Computed values

crystal & space group & system & functional & remark & formation energy [eV/atom] & expt. \\
\hline
AlGaSe$_{2}$Te & R3m & - & PET-OMAD-S (machine-learned potential) & doubtful: it includes the strain energy of another functional's geometry & -0.52 & - \\
Ti$_{2}$S$_{3}$Se & P3m1 & - & vdW-DF2 & - & -1.24 & - \\
strontium yttrium fluoride SrYF$_{5}$ & Immm & - & PET-MAD-S 1.6 (machine-learned potential) & - & -4.26 & - \\
TaNi$_{5}$ intermetallic & F$\bar{4}$3m & - & RPA@r²SCAN & - & -0.18 & - \\
Fe2Ru9Pd & P4/mmm & - & r2SCAN & doubtful & 0.20 & - \\
In$_{4}$PAs$_{3}$ & Amm2 & - & rSCAN & - & -0.38 & - \\
bismuth selenide bromide (BiSeBr) & P2$_{1}$/m & - & r²SCAN+D3(BJ) & - & -0.72 & - \\
MoSe3 & Cmcm & - & rVV10 & - & -0.03 & - \\
Sc$_{4}$Sb$_{2}$GeP & P$\bar{3}$m1 & - & LDA & doubtful: it includes the strain energy of another functional's geometry & -1.04 & - \\
HfTi$_{4}$W$_{5}$ intermetallic & P4/mmm & - & PBEsol & - & 0.10 & - \\
BaRa$_{2}$Al$_{3}$Si$_{3}$H$_{3}$ & R3 & - & r2SCAN & - & -0.48 & - \\
PbGe6S2Se5 & C2/m & - & PBEsol & - & -0.28 & - \\
uranium copper arsenide UCuAs$_{2}$ & P4/nmm & - & PET-OMat-S (machine-learned potential) & - & -0.48 & - \\
Pd$_{2}$In$_{3}$ intermetallic & P6$_{3}$/mmc & - & HSE06 & - & -0.50 & Pd2In3 (P-3m1): formation enthalpy = -276.2 kJ/mol (powder, 320 K, liquid-tin solution calorimetry) \\
SiSb4Se7 & P-3m1 & - & r2SCAN & doubtful: it includes the strain energy of another functional's geometry & -0.19 & - \\
Cs$_{3}$MoO$_{3}$Br$_{3}$ & R3 & - & PBEsol & - & -1.86 & - \\
TaPt intermetallic & Pmma & - & BEEF-vdW & - & -0.57 & - \\
Au2BiSe & R-3m & - & PBEsol & - & 0.01 & - \\
Bi$_{3}$SbTe$_{6}$ & R$\bar{3}$m & 17% unlike-species pairs, R$\bar{3}$m ordering & LDA & doubtful: it includes the strain energy of another functional's geometry & -0.19 & - \\
Hg$_{2}$SnSiAs$_{4}$ & I$\bar{4}$2m & - & HSE06 & doubtful: it includes the strain energy of another functional's geometry & -0.03 & - \\
Si$_{5}$GeN$_{8}$ & Cc & - & SevenNet-l3i5+D3(BJ) (machine-learned potential) & - & -1.07 & - \\
TaNb6VC4 & P3m1 & - & r²SCAN+SOC & doubtful: it includes the strain energy of another functional's geometry & -0.61 & - \\
Ta$_{2}$CrPd$_{9}$ intermetallic & P4/mmm & - & SevenNet-l3i5 (machine-learned potential) & - & -0.35 & - \\
Zr7Mo & P4/mmm & - & HSE06 & - & 0.10 & - \\
PtPd$_{2}$Te$_{3}$Se$_{3}$ & P3m1 & - & PBEsol & - & -0.37 & - \\
calcium nickel silicide CaNi$_{3}$Si$_{2}$ & P6/mmm & - & PET-OMat-S (machine-learned potential) & - & -0.61 & - \\
MoPtGa intermetallic & Cmmm & - & HSE06 & doubtful: it relaxed to a cell whose proportions differ from the given one's by over 8% & -0.29 & - \\
NaRhF6 & R-3, rhombohedral & - & r2SCAN & - & -2.00 & - \\
Cu$_{3}$Pb intermetallic & I4/mmm & - & PET-OMat-S (machine-learned potential) & - & 0.25 & - \\
Cu2ScIn5P4S4 & I-42m & - & r2SCAN & - & -0.58 & - \\
mercury beryllium telluride Hg$_{3}$BeTe$_{4}$ & R3m & - & r2SCAN & - & -0.19 & - \\
Nb$_{2}$V$_{2}$Pt intermetallic & Pm & 52% unlike-species pairs, Pm ordering & PET-MAD-S 1.6 (machine-learned potential) & - & -0.21 & - \\